First-principles data

According to GGA-PBEsol, bismuth manganese aluminum oxide (Bi$_{2}$MnAlO$_{6}$) (P4/mmm) (at 8 GPa) has a magnetic moment of 0.34 μ_B/atom.
At the LDA level, Pd$_{2}$GeSi (Pmn2$_{1}$) shows a mean atomic volume of 14.9 Å³ per atom.
According to PET-OMat-S (machine-learned potential), Ti4ZnGeC2 (P-6m2) has a lowest optical-branch frequency at the BZ center (negative for an imaginary mode) of 85.60 1/cm.
According to r²SCAN+rVV10, Ga$_{4}$PAsSb$_{2}$ (Cm) (remark: doubtful: it includes the strain energy of another functional's geometry) has a ΔH$_{f}$ of -0.30 eV per atom.
At the GGA-PBEsol level, alpha-WO$_{3}$ (P4/nmm) shows a B$_{0}$ of 188 GPa. As measured, WO3 (P21/c) has a bulk modulus of 27 GPa.
According to MACE-MPA-0 (machine-learned potential), ScBN$_{2}$ (R3m) has a mean atomic volume of 10.2 Å³ per atom.
At the LDA level, SnSb$_{2}$Se$_{2}$Te$_{2}$ (R3m) (+3% uniaxial strain along [1-100]) shows an energy relative to the unstrained structure of 4.678 meV atom⁻¹ and a σ$_{uniaxial}$ (tensile > 0) of 1.780 GPa.
At the GGA-PBE level, CaCuOS (Pmmm) shows a ΔH$_{f}$ of -1.19 eV per atom.
According to MACE-MPA-0 (machine-learned potential), Pb$_{4}$AlRuTa$_{2}$O$_{12}$ (I4/mmm) has a modulus of rigidity (Hill average) of 74.39 GPa, an E$_{VRH}$ of 194.7 GPa, an elastic tensor component C$_{11}$ of 275.0 GPa, an elastic tensor component C$_{12}$ of 136.8 GPa, an elastic tensor component C$_{13}$ of 116.0 GPa and an elastic tensor component C$_{33}$ of 245.0 GPa.
At the GGA-PBEsol level, Ga$_{2}$AsBi (P$\bar{4}$m2) (at 2 GPa) shows an electronic density of states near the Fermi level (within about 0.2 eV) of 0.401 states/eV per atom and a Fermi velocity averaged over the Fermi surface of 10.36 10⁵ m/s.
At the PBE+U level, Cr3CoAg3O8 (C2/m) shows a magnetic moment of 0.13 μ_B/atom.
At the LDA level, AuPO$_{2}$ (R$\bar{3}$m) shows a computed electronic band gap of 0.00 eV.
According to PET-OMAD-S (machine-learned potential), PdPtSbSn (P3m1) has a B$_{0}$ of 120 GPa.
According to r²SCAN+D3(BJ)-ATM, β-cristobalite-type GeO$_{2}$ (I$\bar{4}$2d) has a static dielectric constant ε$_{0}$ of 4.9. As measured, GeO2 (P42/mnm) has a static permittivity of 14.5 (single crystal, in the basal plane, infrared reflectance).
At the r²SCAN level, HfTi3Si4 (Pm) shows an a of 6.608 angstrom, a length of lattice vector b of 3.668 angstrom, a cell length c of 10.11 angstrom, a density of 5.886 g/cm³, an average nearest-neighbor distance of 2.497 angstrom and a lattice angle β of the conventional cell of 90.07 °.
According to PBE+D3, indium gallium selenide (InGaSe$_{2}$) (R3m) (remark: doubtful: the gap is so narrow that the bands may be inverted) has a reciprocal of the direction-averaged inverse hole effective mass of 0.103 mₑ.